First-principles data

Ba3P14 (C2/m); r²SCAN+rVV10; mean atomic volume 27.2 Å^3/atom [lab value: Ba3P14 (P21/c): volume = 24.94 Å³/atom (diffraction)]
Li2CaGeO4 (I-42m); HSE06; mean atomic volume 10.9 Å^3/atom [lab value: volume = 10.89 Å³/atom (diffraction)]
FeNiAs₂ (No. 11); r2SCAN; mean atomic volume 14.2 Å^3/atom
marcasite-type osmium diphosphide; r2SCAN; mean atomic volume 14.8 Å^3/atom [lab value: volume = 14.45 Å³/atom (120 K, diffraction)]
LiCu₃HfS₄ (No. 215); r²SCAN+rVV10; mean atomic volume 18.9 Å^3/atom
MnFeO(PO₄) (No. 15); r²SCAN+U; mean atomic volume 11.5 Å^3/atom
Mn₂CrBr₂Cl₄ (No. 14); r²SCAN+U+rVV10; mean atomic volume 23.3 Å^3/atom
Co3Ni (Pnma); r2SCAN; mean atomic volume 10.6 Å^3/atom
K₁₅Gd₂Bi₃ (No. 164); r2SCAN; mean atomic volume 64.7 Å^3/atom
RbKI2 (R-3m); r²SCAN+rVV10; mean atomic volume 45.8 Å^3/atom
GaCrSe3 (Pnma); PBE; mean atomic volume 24.7 Å^3/atom [lab value: volume = 23.41 Å³/atom (diffraction)]
Mn₃RhC (No. 115); PBE; mean atomic volume 11.5 Å^3/atom
CaMnTc₂O₆ (No. 11); r²SCAN+U; mean atomic volume 11.2 Å^3/atom
orthorhombic yttrium manganite (No. 62); PBE+U; mean atomic volume 11.7 Å^3/atom [lab value: YMnO3 (P63cm): volume = 12.49 Å³/atom (diffraction)]
LiMo4S8 (R3m); r2SCAN; mean atomic volume 18.3 Å^3/atom
CePtAl₄ (No. 63); r2SCAN; mean atomic volume 19.0 Å^3/atom
RbLiSi2O5 (Cc); r2SCAN; mean atomic volume 17.1 Å^3/atom
FeIr₂Zn (No. 225); r2SCAN; mean atomic volume 13.4 Å^3/atom
AgCdF₅ (No. 15), no spin; r2SCAN; mean atomic volume 16.1 Å^3/atom
Sr₂ZnN₂ (No. 139); HSE06; mean atomic volume 19.0 Å^3/atom [lab value: volume = 19.24 Å³/atom (diffraction)]
RbRaTeI (F-43m); r2SCAN; mean atomic volume 50.5 Å^3/atom
Ca2LaLuO5 (R3m); r2SCAN; mean atomic volume 14.5 Å^3/atom
LaUSb₂S₂ (No. 129); r2SCAN; mean atomic volume 25.7 Å^3/atom
NaLi₃TiO₄ (No. 215); r²SCANh; mean atomic volume 13.3 Å^3/atom
NaCu₂NbS₄ (No. 40); r2SCAN; mean atomic volume 23.9 Å^3/atom [lab value: volume = 23.40 Å³/atom (150 K, diffraction)]
Cs₄KF₅ (No. 87); r2SCAN; mean atomic volume 25.5 Å^3/atom
Lu₄GaS₈ (No. 216); PBE; mean atomic volume 24.5 Å^3/atom
antimony selenobromide (SbSeBr) (No. 62); optB86b-vdW; mean atomic volume 28.8 Å^3/atom
Hf₅NiOs₄ (No. 123); r2SCAN; mean atomic volume 16.9 Å^3/atom
nickel tellurite (NiTeO₃) (No. 62); r2SCAN; mean atomic volume 11.6 Å^3/atom
BaLaSb₃ (No. 69); PBE; mean atomic volume 35.0 Å^3/atom
Cs₃FeCl₂F₄ (No. 123); r2SCAN; mean atomic volume 23.6 Å^3/atom